Q: What does rigid-ion Morse (force field) give for cubic Sc2ZnO4 (space group Fd-3m, cubic) (remark: without LO-TO splitting)?
A: The highest Γ-point phonon frequency is 742 1/cm.

Task: estimate the DFT-PBEsol result for trigonal CdZnS2 (space group P3m1, trigonal) (under uniaxial strain of -1% in the [0001] direction) (remark: without LO-TO splitting).
Answer: highest Γ-point phonon frequency 328 1/cm

Task: estimate the MACE-MPA-0 (machine-learned potential) result for Ba3RhTaO7 (space group I4mm) (remark: without LO-TO splitting).
Answer: highest Γ-point phonon frequency 619 1/cm

Task: estimate the GFN1-xTB (tight binding) result for trigonal In4PAs3 (space group P3m1, trigonal) (remark: without LO-TO splitting).
Answer: highest Γ-point phonon frequency 335 1/cm

Q: What does DFT (LDA) give for HgBa2CuO4 (space group P4/mmm) (+3% biaxial strain in the (001) plane, other dimensions held) (remark: without LO-TO splitting)?
A: The highest Γ-point phonon frequency is 616 1/cm.

Task: estimate the PET-OMat-S (machine-learned potential) result for WB4 (space group Immm) (on the lattice of CrB4) (remark: without LO-TO splitting).
Answer: highest Γ-point phonon frequency 1086 1/cm

Q: What does SevenNet-l3i5 (machine-learned potential) give for tetragonal KAuRe2O8 (space group I-4, tetragonal) (remark: without LO-TO splitting)?
A: The highest Γ-point phonon frequency is 946 1/cm.

Q: What does DFT-PBE give for tetragonal W2MnFe (space group P4/mmm, tetragonal) (remark: without LO-TO splitting)?
A: The highest Γ-point phonon frequency is 183 1/cm.

Q: What does MACE-MPA-0 (machine-learned potential) give for hexagonal Nb2SiAs (space group P63/mmc, hexagonal) (remark: without LO-TO splitting)?
A: The highest Γ-point phonon frequency is 359 1/cm.

Q: What does DFT-PBE give for ZrSe2 (space group P42/nmc) (remark: without LO-TO splitting)?
A: The highest Γ-point phonon frequency is 223 1/cm.

Task: estimate the DFT-PBEsol result for orthorhombic PbF2 (remark: without LO-TO splitting).
Answer: highest Γ-point phonon frequency 349 1/cm
Experiment gives PbF2 (Fm-3m) a highest zone-centre phonon of 257 cm⁻¹ (300 K, Raman scattering).

Q: What does PET-OMAD-S+D3(BJ) (machine-learned potential) give for tetragonal BiPS4 (space group I-4, tetragonal) (same cell size and shape as InPS4) (remark: without LO-TO splitting)?
A: The highest Γ-point phonon frequency is 541 1/cm.